Simulation summary

MnTiO4 in Cmmm by r2SCAN+U → calculated bandgap 1.2 eV
LiCa3CuO6 in R-3c by HSE06 hybrid DFT → calculated bandgap 1.7 eV
Bi2Ge3Se6 in R3m by HSE06 hybrid DFT → calculated bandgap 0.0 eV
BaZn3S4 in P3121 by HSE06 hybrid DFT → calculated bandgap 3.2 eV
Mg4Al11O20 in R-3m by HSE06 hybrid DFT → calculated bandgap 1.6 eV
Cr2Ta2O11 in R-3m by HSE06 hybrid DFT → calculated bandgap 3.2 eV
CsLiCdSe2 in I-4m2 by r2SCAN+rVV10 → calculated bandgap 2.2 eV
Sr4PaN4 in C2/m by r2SCAN+rVV10 → calculated bandgap 0.0 eV
Cs2Sc5Cu6Sn6 in P3m1 by r2SCAN+rVV10 → calculated bandgap 0.0 eV
TeO3 in P63/mmc by HSE06 hybrid DFT → calculated bandgap 2.3 eV; vs lab value: TeO3 (VF3-type rhombohedral (phase I, beta-TeO3), R-3c): band gap = 3.25 eV (powder)
Ba24UMo7O48 in P-1 by r2SCANh → calculated bandgap 3.4 eV
Ba2Ca3Si2N6 in C2/c by DD-r2SCANH with spin-orbit coupling → calculated bandgap 3.4 eV
CuMg2InSe4 in Cm by DD-r2SCANH with spin-orbit coupling → calculated bandgap 1.1 eV
CuHgBeAlTe4 in Pc by HSE06 with spin-orbit coupling → calculated bandgap 1.6 eV
BaLaBiBeS5 in P212121 by HSE06 hybrid DFT → calculated bandgap 2.8 eV
Cs2NaYH3F3 in R3m by HSE06 hybrid DFT → calculated bandgap 5.2 eV
ScZr2N2Te in P63/mmc by r2SCAN meta-GGA → calculated bandgap 0.0 eV
Ba24Sb7(BO3)8F in Cm by HSEsol → calculated bandgap 0.8 eV
Ag3Al5S9 in Cc by DD-r2SCANH with spin-orbit coupling → calculated bandgap 3.6 eV
LiCaMgSiN3 in C2/m by HSE06 hybrid DFT → calculated bandgap 4.2 eV; vs lab value: LiCaMgSiN3 (C2/m): band gap = 4.6 eV (powder, doped, UV/vis reflectance edge)
Lu2CdSe4 in Fd-3m by HSE06 hybrid DFT → calculated bandgap 1.5 eV
Li8GeO6 in P63cm by HSE06 hybrid DFT → calculated bandgap 5.5 eV
Ba4PoS3 in C2/m by HSE06 hybrid DFT → calculated bandgap 2.2 eV
Sr2Mg3Se5 in P2/m by r2SCAN+rVV10 → calculated bandgap 2.7 eV